DFT results

Zr<sub>2</sub>TiVN<sub>4</sub> in No. 166, compare: mixture / LDA / volume in LDA 10.13 Å³ per atom / formation energy in LDA -1.885 eV per atom / largest moment on an atom in LDA 0.00 μB
PbCu<sub>15</sub>Zn<sub>8</sub>GaSn<sub>7</sub>S<sub>32</sub> in No. 1, compare: mixture / LDA / volume in LDA 19.06 Å³ per atom / formation energy in LDA -0.498 eV per atom
Hf<sub>4</sub>Pd<sub>7</sub>Zn<sub>4</sub> in No. 215, compare: mixture / LDA / volume in LDA 15.89 Å³ per atom / formation energy in LDA -0.596 eV per atom
Hf<sub>2</sub>MnIr in No. 225, compare: mixture / LDA / volume in LDA 15.67 Å³ per atom / formation energy in LDA -0.603 eV per atom
Sn<sub>16</sub>OTe<sub>15</sub> in No. 229, compare: mixture / LDA / volume in LDA 29.31 Å³ per atom / formation energy in LDA -0.272 eV per atom
Zr<sub>2</sub>AlN in No. 194, compare: mixture / LDA / volume in LDA 15.77 Å³ per atom / formation energy in LDA -1.303 eV per atom
Ta<sub>3</sub>V<sub>4</sub>Sn<sub>3</sub>C<sub>5</sub> in No. 160, compare: mixture / LDA / volume in LDA 12.69 Å³ per atom / formation energy in LDA -0.464 eV per atom / largest moment on an atom in LDA 0.00 μB
CsCu<sub>5</sub>AuP<sub>2</sub> in No. 123, compare: mixture / LDA / volume in LDA 17.48 Å³ per atom / formation energy in LDA -0.183 eV per atom
ThMg<sub>2</sub> in No. 227, compare: elements / LDA / volume in LDA 24.47 Å³ per atom / formation energy in LDA 0.041 eV per atom [expt.: volume 26.23 Å³/atom (diffraction); ThMg2 (phase not stated): formation enthalpy -7.5 kcal/mol (298 K)]
KTi4GeO2Te2 in P4/mmm, compare: mixture / LDA / volume in LDA 18.42 Å³ per atom / formation energy in LDA -1.678 eV per atom
MnIrSi<sub>2</sub> in No. 225, compare: mixture / LDA / volume in LDA 11.56 Å³ per atom / formation energy in LDA -0.528 eV per atom
CuAsTe in Pnma, compare: mixture / LDA / volume in LDA 23.43 Å³ per atom / formation energy in LDA 0.003 eV per atom
cubic Laves phase ThIr<sub>2</sub>, compare: mixture / LDA / volume in LDA 18.12 Å³ per atom / formation energy in LDA -0.805 eV per atom [expt.: volume 18.60 Å³/atom (diffraction), formation enthalpy -234 kJ/mol (high-temperature direct synthesis calorimetry)]
LiYMg<sub>6</sub> in No. 215, compare: mixture / LDA / volume in LDA 22.58 Å³ per atom / formation energy in LDA -0.015 eV per atom / largest moment on an atom in LDA 0.00 μB